Calculated properties

We ran r²SCAN on Mo6 Nb1 W1 (space group Amm2, #38) and found that its λe-ph is 0.312 and its electron mean free path (EMFP) at 300 K is 16.28 nm.
When Al5 Ni1 Ru4 (space group P4/mmm, #123) is calculated with optB88-vdW, the electronic density of states near the Fermi level (within about 0.2 eV) is 0.654 states/eV per atom.
We ran PBEsol on Cl1 F2 Li3 (space group P-3m1, #164) (remark: without LO-TO splitting) and found that its top zone-centre optical mode is 521 cm⁻¹.
When Ni2 Rh1 Ta1 (space group I4/mmm, #139) is calculated with rMS-RPBEl, the ⟨vF⟩ is 2.104 10⁵ m/s.
We ran SevenNet-0 (machine-learned potential) on Cu2 Ti3 (space group I4/mmm, #139) and found that its volume is 15 Å³ per atom.
When Al3 Pt5 (space group Cmmm, #65) is calculated with r²SCAN, the volume is 15 Å³ per atom.
When O9 Se4 (space group R-3, #148) (-2% biaxial strain in the (0001) plane) is calculated with HSE06+D3(BJ), the theoretical band-gap energy is 3.3 eV.
We ran r²SCAN on double perovskite NaLa2TaO6 (+1% uniaxial strain along [100]) and found that its a is 5.749 Å, its b-axis lattice constant is 5.952 Å, its lattice parameter c is 9.896 Å, its ρ is 6.888 g cm⁻³, its average nearest-neighbor distance is 2.104 Å and its shortest La–X distance (X in the first shell) is 2.379 Å.
We ran PET-OMat-S+D3(BJ) (machine-learned potential) on Cu1 I4 In1 (space group I-4, #82) and found that its volume is 36 Å³ per atom.
When Al5 Co1 Ta2 (space group Cmmm, #65) is calculated with LAK (remark: not the ground state; doubtful: it includes the strain energy of another functional's geometry), the enthalpy of mixing ΔH_mix from the I4/mmm end members TaAl3 and TaCo3 is 41.49 meV/atom.
When TaPt2 (space group Cmcm) is calculated with PBEsol, the electronic density of states near the Fermi level (within about 0.2 eV) is 0.446 states/eV per atom, the isotropically averaged Drude plasma energy is 4.151 eV and the direction-averaged ρλ is 15.92 10⁻¹⁶ Ω m².
When Mg4In3Ga (space group P4/mmm) is calculated with r²SCAN, the ΔEf is -0.1 eV/atom.
We ran DD-RSH-CAM on Na1 P1 Rb2 (space group P6_3/mmc, #194) (+1.5% biaxial strain in the (0001) plane, other dimensions held) and found that its theoretical direct band gap is 1.071 eV.
We ran PBEsol+DMFT on Co1 Cu2 Se4 Si1 (space group Fmm2, #42) and found that its maximum dynamically screened moment of a d shell in the paramagnetic state is 2.787 μB and its largest instantaneous d-shell moment m_inst is 2.842 μB.
When Mn2OsSn (space group F-43m) is calculated with PBEsol (remark: doubtful), the volume is 14 Å³ per atom.
When Pd7 Ti1 (space group Fm-3m, #225) (-1.5% biaxial strain in the (001) plane) is calculated with GFN1-xTB (tight binding) (remark: without LO-TO splitting), the top zone-centre optical mode is 214 cm⁻¹.
We ran PET-MAD-S 1.6 (machine-learned potential) on ilmenite-type ZnSnO3 (space group R-3) (+3.6% uniaxial strain along [0001]) (remark: without LO-TO splitting) and found that its top zone-centre optical mode is 617 cm⁻¹.
We ran SCAN+rVV10 on In2 O8 Sn1 Te1 (space group Cmmm, #65) and found that its mh* (harmonic average over directions) is 1.532 mₑ.
When ordered Ba0.75Ca0.25 (space group P-6m2, #187) is calculated with vdW-DF3-opt1, the electronic density of states near the Fermi level (within about 0.2 eV) is 1.480 states/eV per atom.
We ran HSE06 on Ni2 Pb1 Ti1 (space group Fm-3m, #225) and found that its theoretical band-gap energy is 0.0 eV.
When Al1 Lu1 (space group Pm-3m, #221) (+0.8% uniaxial strain along [001]) is calculated with SevenNet-l3i5 (machine-learned potential), the volume is 22 Å³ per atom.
When Ag1 Cu2 Ni3 O6 (space group C2/m, #12) is calculated with SevenNet-l3i5 (machine-learned potential) (remark: doubtful: the cell and its end members may not have kept one structure), the enthalpy of mixing ΔH_mix from the C2/m end members CuNiO2 and AgNiO2 is 32.05 meV/atom.
When CuPd2Sn (space group Fm-3m) is calculated with HSE06, the electronic density of states near the Fermi level (within about 0.2 eV) is 0.301 states/eV per atom and the ⟨vF⟩ is 11.67 10⁵ m/s.
We ran PET-OMat-S (machine-learned potential) on Al2 N5 Sb3 (space group I-4m2, #119) (remark: without LO-TO splitting) and found that its top zone-centre optical mode is 668 cm⁻¹.
We ran PBEsol on YCo2SiSb (space group I4mm) (remark: without LO-TO splitting) and found that its top zone-centre optical mode is 399 cm⁻¹.
When PdCd (P4/mmm) is measured, the volume is 16.64 Å³/atom (diffraction). When PdCd (space group Pm-3m) is calculated with TM, the volume is 17 Å³ per atom.
When Mg1 Sc2 Zr1 (space group P4mm, #99) is calculated with sX-LDA, the electronic density of states near the Fermi level (within about 0.2 eV) is 0.904 states/eV per atom and the ⟨vF⟩ is 2.781 10⁵ m/s.
When Au6 Hg2 Pt3 Zn1 (space group Cmm2, #35) (+2% biaxial strain in the (100) plane) is calculated with HSEsol, the volume is 17 Å³ per atom.
When BeMn2O3 (space group Imm2) is calculated with r²SCAN (remark: not the ground state; without LO-TO splitting), the top zone-centre optical mode is 726 cm⁻¹.
As measured, unstrained CdSe (P63mc) has a volume of 28.05 Å³/atom (diffraction). When CdSe (space group R3m) (-3% uniaxial strain along [1-100]) is calculated with PBEsol, the volume is 28 Å³ per atom.
When Ag1 Al1 B4 (space group Immm, #71) is calculated with PBEsol, the longitudinal acoustic velocity (polycrystalline average) is 7.198 km/s, the polycrystalline shear wave velocity is 3.572 km/s and the Debye characteristic temperature from elastic data is 566.7 K.
When ordered AlP0.8As0.2 (space group I-4, #82) (at 1.5 GPa) is calculated with PET-OMat-S (machine-learned potential), the κl,avg (300 K) is 40.42 W m-1 K-1, the κL perpendicular to c at 300 K is 40.83 W m-1 K-1, the lattice contribution to the c-axis thermal conductivity at 300 K is 39.62 W m-1 K-1 and the average κL at 300 K (isotopically pure) is 40.42 W m-1 K-1.